DFT results

| Crystal | Symmetry | Case | Theory | Remark | Ionisation energy [eV] | expt. |
|---|---|---|---|---|---|---|
| BiSb3Te6 | - | 2D sheet | LDA | - | 5.23 | - |
| ordered TlCl0.5Br0.5 | R-3m | (11-20) surface plane, 9.1 Å film | PBE | - | 5.46 | - |
| SiO2 | - | (001) film, about 9 Å thick, with S for the outermost O | PBE | - | 7.06 | - |
| GeSi3 | P3m1 | (11-20) surface, 3.8 Å film, hydrogen-capped | PBE0@PBE | - | 6.37 | - |
| aluminum vanadium oxide (AlVO4) | I-4m2 | (100) surface plane, 5.5 Å film | PBEsol | - | 7.27 | - |
| theophrastite (H2NiO2) | - | 2D sheet, 1 layer | r2SCAN | - | 2.81 | - |
| β-Sn3N4 | P63/m | (0001) surface plane, 3.5 Å film | LAK | - | 6.31 | Sn3N4 (Fd-3m): ionisation energy = 5.9 eV (film) |
| indium sulfide (InS) | R3m | 2D sheet, 4 layers | LAK | doubtful | 6.20 | - |
| ordered In0.5Ga0.5Se | P63mc | 2D sheet, 1 layer | LDA | doubtful | 6.27 | - |
| ScTaO4 | C2/m | (001) surface, 13.0 Å film | PBE | - | 6.68 | - |
| scandium aluminum nitride (ScAl5N6) | C2/m | (010) surface plane, 13.2 Å film | LAK | - | 4.85 | - |
| ordered AlP0.4As0.6 | I-4m2 | (100) surface plane, 4.0 Å film | LDA | - | 5.86 | - |
| Ge3Si6C | Cm | (010) surface plane, 7.5 Å film | PBE | - | 4.71 | - |
| 2H-GaP | - | (10-10) surface plane, 16.6 Å film | PBEsol+SOC | - | 5.22 | GaP (F-43m): ionisation energy = 6 eV (approximate) |
| Ga3As2Sb | I-4m2 | (100) surface plane, 8.2 Å film | PBE | - | 4.63 | - |
| cubic InN | - | (110) surface plane, 10.6 Å film | LDA | - | 5.48 | - |
| CuPt-ordered GaAlAs2 | R3m | (11-20) surface, 8.0 Å film | PBEsol | - | 5.21 | - |
| WSTe | P-3m1 | 2D sheet, 3 layers | LDA | doubtful | 5.19 | - |
| MoSTe | Cm | 2D sheet, 1 layer | PBE+D3(BJ) | - | 5.10 | - |
| monoclinic Cu2SnS3 | - | (010) surface plane, 5.8 Å film | PBE+D3(BJ) | - | 4.92 | Cu2SnS3 (Cc): ionisation energy = 5.18 eV (powder, photoemission yield spectroscopy) |
| strontium hafnium titanium oxide (Sr2HfTiO6) | I4/m | (100) surface plane, 5.6 Å film | PBEsol | - | 5.39 | - |
| cadmium chloride (CdCl2) | - | Sb dopant on a Cd site in a sheet, 14.3% Sb | r2SCAN | - | 4.90 | - |
| ordered Si1.5Ge0.5C | Imm2 | (100) surface plane, 6.2 Å film | PBEsol | - | 5.18 | - |
| zincblende HgTe | - | (110) surface plane, 6.9 Å film | r2SCAN | - | 5.09 | HgTe (F-43m): ionisation energy = 5.5 eV (photoelectric threshold) |
| MnBi2S2Te2 | R3m | 2D sheet, 1 layer | rev-vdW-DF2 | doubtful | 4.49 | - |
| Pb2SeS | - | sheet | optB88-vdW | - | 4.62 | - |
| In2PAs | P3m1 | (11-20) surface, 8.4 Å film | revTPSS | - | 5.25 | - |
| Bi5SbTe9 | Cm | 2D sheet, 2 layers | PBE+D3(BJ) | - | 4.88 | - |
| BiSbTe3 | P21/m | 2D sheet, 1 layer | LDA | - | 5.36 | - |
| HgZnS2 | P63mc | (10-10) surface, 10.2 Å film | r2SCAN | - | 5.70 | - |
| sodium bismuth sulfide (NaBiS2) | R-3m | (11-20) surface plane, 12.2 Å film | PBE+D3(BJ) | - | 4.57 | - |
| ordered Sc0.5Al0.5N | R3m | (11-20) surface plane, 8.2 Å film | r2SCAN | - | 4.28 | - |